Calculated properties

compound & method & volume [A^3/atom] & expt. \\
\hline
ideal beta-cristobalite germanium dioxide & DFT-PBE & 21.4 & GeO2 (P42/mnm): volume 9.21 Å³/atom (diffraction) \\